Crystal & Symmetry & Functional & Cell volume per atom [Å³/atom] & experiment \\
\hline
SnSe & Ama2 & r2SCAN+rVV10 & 26.9 & SnSe (Fm-3m): volume = 27.27 Å³/atom (diffraction) \\
Li3CaCu2 & P6/mmm & PBEsol & 17.4 & - \\
HfW3O8 & P3m1 & HSE06 & 11.5 & - \\
Cs2Ag3BH4 & P3m1 & r2SCAN+rVV10 & 21.7 & - \\